crystal	symmetry	system	method	remark	result	expt.
SrTlO$_{6}$I	P312, no. 149	-	r²SCAN+D3(BJ)-ATM	without LO-TO splitting	maximum zone-center phonon frequency (no LO-TO splitting) 697 cm^-1	-
Cu$_{2}$CdSnSe$_{2}$Te$_{2}$	Fmm2, no. 42	-	PBEsol+D3(BJ)	-	density of states within about 0.2 eV of the Fermi energy 0.082 states/eV per atom	-
In$_{3}$Ga$_{4}$P$_{6}$As	R3m, no. 160	biaxially strained by +1.5% in the (0001) plane	r²SCAN+D3(BJ)	-	volume 23 Å³ per atom	-
B$_{3}$As$_{2}$Sb	I$\bar{4}$m2, no. 119	+4.5% shear deformation between [001] and [110]	PBEsol	-	energy relative to the unstrained structure 12.05 meV per atom; shear stress 5.717 GPa	-
In$_{5}$GaAsPSb$_{4}$	Cm, no. 8	+0.5% strain applied along the [100] axis	PBEsol	without LO-TO splitting	maximum zone-center phonon frequency (no LO-TO splitting) 291 cm^-1	-
SrMn$_{2}$Sb$_{2}$	P$\bar{3}$m1, no. 164	-	PBEsol	not the ground state; without LO-TO splitting	maximum zone-center phonon frequency (no LO-TO splitting) 241 cm^-1	-
Ta$_{3}$WMo$_{2}$	P4/mmm, no. 123	-	r2SCAN	-	a-axis lattice constant 3.218 Å; lattice parameter c 9.660 Å; ρ 15.25 g/cm3; mean nearest-neighbor separation 2.785 Å	-
CoPtGe$_{2}$Si$_{2}$	R$\bar{3}$m, no. 166	-	r²SCAN+rVV10	-	ΔH$_{f}$ -0.3 eV/atom	-
MoB$_{3}$ (molybdenum triboride)	R$\bar{3}$m, no. 166	-	PBEsol	-	300 K lattice-scattering resistivity in the basal plane 18.47 uOhm cm; c-axis ρ$_{e}$-ph at 300 K 19.32 uOhm cm; EPC constant λ 0.225; electron mean free path λ (300 K) 18.42 nm	-
Ag$_{5}$Cu	P$\bar{3}$m1, no. 164	-	PET-MAD-S 1.6 (machine-learned potential)	-	C44 29.76 GPa; ν$_{H}$ 0.337; longitudinal acoustic velocity (polycrystalline average) 3.729 km s⁻¹; shear sound speed (polycrystalline) 1.849 km s⁻¹; θ$_{D}$ from the mean sound velocity 242.7 K	-
ZnCd2Te3	Cmc21	-	bond-order (force field)	-	shear sound speed (polycrystalline) 1.812 km s⁻¹; θ$_{D}$ from the mean sound velocity 190.6 K	-
Au6As3Te2Se	Cm	-	r2SCAN	-	ΔH$_{f}$ 0.1 eV/atom	-
ScAu$_{4}$Sn	F$\bar{4}$3m, no. 216	-	r²SCAN+SOC	-	ΔH$_{f}$ -0.3 eV/atom	-
Hf$_{2}$MoAu	P4/mmm, no. 123	-	PET-OMat-S (machine-learned potential)	-	volume 19 Å³ per atom	-
La₂SeSO₆Cl₂	Pm	-	LDA	doubtful	hole effective mass m$_{h}$* harmonically averaged over directions 6.872 m_0	-
BaTiS3	C2/m	-	PBEsol	without LO-TO splitting	maximum zone-center phonon frequency (no LO-TO splitting) 405 cm^-1	BaTiS3 (hexagonal room-temperature phase, P63cm): highest zone-centre phonon 385 cm⁻¹ (300 K, polarized Raman)
CaAl2Ga4	I4/mmm	-	HSE06	-	ΔH$_{f}$ -0.1 eV/atom	-
CsNO$_{2}$ (cesium nitrite)	Imm2, no. 44	-	MACE-MPA-0 (machine-learned potential)	doubtful: it relaxed to a cell whose proportions differ from the given one's by over 8%; without LO-TO splitting	maximum zone-center phonon frequency (no LO-TO splitting) 1281 cm^-1	-
YPt	P6$_{3}$/mmc, no. 194	-	PBEsol	-	a-axis lattice constant 4.353 Å; lattice parameter c 5.573 Å; ρ 10.31 g/cm3; mean nearest-neighbor separation 2.830 Å	-
ZnCdI4	P2221	-	r2SCAN	without LO-TO splitting	maximum zone-center phonon frequency (no LO-TO splitting) 185 cm^-1	-
InScAl$_{6}$N$_{8}$	P3m1, no. 156	-	PBEsol	-	static ε$_{r}$ 10	-
Al3B4N7	R3m	at 2.5 GPa	PBEsol	without LO-TO splitting	maximum zone-center phonon frequency (no LO-TO splitting) 1231 cm^-1	-
As$_{3}$SbSe$_{2}$Te$_{4}$	R3m, no. 160	-	rVV10	-	lowest Γ-point phonon frequency excluding acoustic modes (imaginary reported as negative) -52.93 cm^-1	-
LaRhCo2	R-3m	-	r2SCAN	-	density of states within about 0.2 eV of the Fermi energy 0.750 states/eV per atom; mean carrier speed at the Fermi energy 3.798 10⁵ m/s; spin polarisation near the Fermi level -36.28 %; maximum site-projected spin moment 1.783 μ_B	-
MgTiIrAl	F-43m	-	r2SCAN	without LO-TO splitting	maximum zone-center phonon frequency (no LO-TO splitting) 373 cm^-1	-
Mo$_{2}$Au	Fmmm, no. 69	-	MN15-L	-	density of states within about 0.4 eV of the Fermi energy 0.729 states/eV per atom	-
ZrAgAl	P$\bar{6}$m2, no. 187	-0.75% strain applied along the [0001] axis	r2SCAN	-	density of states within about 0.2 eV of the Fermi energy 0.595 states/eV per atom; mean carrier speed at the Fermi energy 3.969 10⁵ m/s; energy relative to the unstrained structure 0.452 meV per atom; stress along the uniaxial loading direction (positive for tension) -0.695 GPa	-
Co3N	P6322	-	PBEsol	-	volume 9 Å³ per atom	-
Pb$_{3}$ZnS$_{3}$Te	Pm, no. 6	-	LDA	without LO-TO splitting	maximum zone-center phonon frequency (no LO-TO splitting) 278 cm^-1	-
NaGeSb	P6$_{3}$mc, no. 186	biaxially strained by +2% in the (0001) plane	HSEsol+SOC	doubtful: the gap is so narrow that the bands may be crossed or inverted	calculated E$_{g}$^dir 0.517 eV	-
stannite Cu$_{2}$CdSiTe$_{4}$	I$\bar{4}$2m, no. 121	-	r²SCAN+D3(BJ)	-	ΔH$_{f}$ -0.2 eV/atom	-
CdZn$_{6}$Se$_{7}$	R3m, no. 160	-	r2SCAN	-	calculated E$_{g}$^dir 1.435 eV	-